[MACE-MPA-0 (machine-learned potential)] TiCrCN (P4/mmm) (remark: not the ground state): volume = 8.9 Å³/atom
[r²SCAN] ordered In0.5Ga0.5AlO3 (R3), R3 ordering, 25% unlike pairs: volume = 9.8 Å³/atom
[GGA-PBEsol] Zr3O (P6_322), +1.5% (10-10) biaxial strain: volume = 17.7 Å³/atom; vs expt.: unstrained Zr3O (R-3c): volume 17.83 Å³/atom (diffraction)
[GGA-PBE] Ta2NbCN2 (Imm2), -2% biaxial strain in the (001) plane: volume = 11.5 Å³/atom
[PET-OMat-S (machine-learned potential)] dinickel silicide (Ni2Si) (Pnma), uniaxial strain ε = +2% along [100]: volume = 11.0 Å³/atom; vs expt.: unstrained Ni2Si (Pnma): volume 10.87 Å³/atom (diffraction)
[GGA-PBE] Ba2ZrNbO6 (P4/mmm), uniaxial strain ε = -3% along [001]: volume = 14.3 Å³/atom
[GGA-PBEsol] MoGeSi (I4mm), +0.8% (001) biaxial strain: volume = 14.2 Å³/atom
[GGA-PBE] HfTiN (Pmn2_1), uniaxial strain ε = +1.6% along [010]: volume = 14.0 Å³/atom